DFT results

crystal  space group  system  measured  method  remark  result
monoclinic intermetallic Sr2Mg4CuAu  C2/m  2 + 2 superlattice  -  r²SCAN  -  electronic DOS in a window of about ±0.4 eV centered on the Fermi energy 0.530 states/eV per atom
tetragonal barium molybdenum tungsten oxide Ba2MoWO8  I-4  1 + 1 superlattice  -  SevenNet-l3i5 (machine-learned potential)  -  θ_D from elastic constants 262.9 K
HfTiAs  I4/mmm  1 + 1 superlattice  -  PBEsol+DMFT  -  max. long-lived d moment (PM state) 0.234 μ_B; maximum instantaneous local moment of a d shell 1.664 μ_B; quasiparticle mass renormalisation 1.160
trigonal Ba3SSe2  P-3m1  -  -  r²SCAN  -  cell volume per atom 35.4 Å3/atom
Hf2Zr3Rh  R-3m  -  -  r²SCAN  -  volumetric mass density 9.530 g/cm3; mean distance to the closest neighbouring atom 2.793 Å; unit-cell edge length a 5.976 Å; cell parameter along the c axis 12.40 Å; avg. distance from Zr to its 12 NNs 3.084 Å
NbS2  P63/mmc  -  -  rVV10  -  cell volume per atom 19.7 Å3/atom
HfCo4Zn  F-43m  -  -  PBEsol  -  single-crystal elastic constant C44 87.67 GPa; highest Γ-point phonon frequency of the simulation cell 386.3 cm^-1; maximum spin magnetic moment on a single atom 0.786 μ_B; ν_H 0.330; polycrystalline longitudinal elastic wave velocity v_l 5.300 km/s; polycrystalline transverse sound velocity 2.669 km/s
tetragonal intermetallic Zr8Rh2FeNi  P422  1 + 1 superlattice  -  MGGAC  -  calculated band gap 0.00 eV
orthorhombic intermetallic HfScNb2  Cmm2  -  -  PBEsol  -  electronic DOS in a window of about ±0.4 eV centered on the Fermi energy 1.476 states/eV per atom; highest Γ-point phonon frequency of the simulation cell 193.8 cm^-1
tetragonal palladium nickel germanide PdNi3Ge2  P4mm  -  -  r²SCAN  -  ΔH_f -0.33 eV atom⁻¹
trigonal intermetallic Hf2NiCu3Ga2  P3m1  -  -  PET-OMat-S (machine-learned potential)  -  single-crystal elastic constant C44 63.76 GPa; highest Γ-point phonon frequency of the simulation cell 229.5 cm^-1; ν_H 0.310; polycrystalline longitudinal elastic wave velocity v_l 4.558 km/s; polycrystalline transverse sound velocity 2.393 km/s; θ_D from elastic constants 323.4 K
BaScN3  Pm-3m  -  -  r2SCAN+SOC  -  electronic DOS in a window of about ±0.4 eV centered on the Fermi energy 1.064 states/eV per atom
Po3Bi2  -  sheet, two layers, parallel, Po over Po  -  HSE06+D3  -  calculated band gap 0.49 eV
monoclinic TaNbAsP  Cm  1 + 1 superlattice  -  PET-MAD-S 1.6 (machine-learned potential)  -  bulk modulus K 163 GPa
rhombohedral sodium indium selenide NaInSe2  R-3m  -  volume 23.79 Å³/atom (diffraction)  r²SCAN  -  cell volume per atom 24.0 Å3/atom
trigonal intermetallic Pd2Ga3  P-3m1  -  -  PET-OMat-S (machine-learned potential)  -  modulus of rigidity (Hill average) 29.34 GPa; Young's modulus E in the Hill approximation 80.03 GPa; single-crystal elastic constant C11 129.6 GPa; single-crystal elastic constant C12 72.51 GPa; single-crystal elastic constant C13 75.94 GPa; single-crystal elastic constant C33 188.8 GPa
trigonal Cs2Al2BiAsH2  P3m1  1 + 1 superlattice  -  LDA  -  ΔH_f -0.41 eV atom⁻¹
Cr6CoRh  P-4m2  2 + 2 superlattice  -  MS0  doubtful: the cell isn't fully relaxed  cell volume per atom 11.9 Å3/atom
hexagonal nickel carbide Ni3C  P6_322  -  -  r²SCAN  -  electronic DOS in a window of about ±0.4 eV centered on the Fermi energy 0.654 states/eV per atom
orthorhombic intermetallic Mo4Ir2PtAg  Pmm2  -  -  SG4  -  electronic DOS in a window of about ±0.4 eV centered on the Fermi energy 0.593 states/eV per atom
1T-VTe2  -  -  -  LDA  -  net spin moment 0.27 μ_B/atom
MgAs2  I4122  -  -  HSE06  -  cell volume per atom 24.0 Å3/atom
CuAl  Pm-3m  -  CuAl (C2/m): band gap 0 eV (metallic, no gap)  HSE06  -  calculated band gap 0.00 eV
tetragonal Ti2Fe2Ni2GaAl  P-4m2  -  -  SevenNet-0 (machine-learned potential)  -  bulk modulus K 183 GPa
trigonal intermetallic AlAg  P-3m1  2 + 2 superlattice  -  HSE06  -  θ_D from elastic constants 268.4 K
rock-salt InAs  Fm-3m  -  InAs (F-43m): volume 27.79 Å³/atom (diffraction)  r²SCAN  -  cell volume per atom 23.0 Å3/atom
orthorhombic intermetallic Ta4CoNi  Cmmm  2 + 2 superlattice  -  r²SCAN  -  ΔH_f -0.21 eV atom⁻¹
LaYMgGa  P4mm  -  -  HSE06  doubtful: it includes the strain energy of another functional's geometry  ΔH_f -0.42 eV atom⁻¹
triclinic intermetallic RhLiZnGa  P-1  2 + 2 superlattice  -  r²SCAN  -  ΔH_f -0.46 eV atom⁻¹
orthorhombic intermetallic LiMgYAg  Pmm2  4 + 4 superlattice  -  r2SCAN-L  -  electronic DOS in a window of about ±0.4 eV centered on the Fermi energy 0.766 states/eV per atom
orthorhombic intermetallic TaNbFe  Fmmm  -  -  HISS+SOC  doubtful: the average over energy may be far from the value at the Fermi level itself, and can even change the other way  electronic DOS in a window of about ±0.4 eV centered on the Fermi energy 0.669 states/eV per atom
Ca4CdSnPb  R3m  1 + 1 superlattice  -  MACE-MPA-0 (machine-learned potential)  -  cell volume per atom 31.9 Å3/atom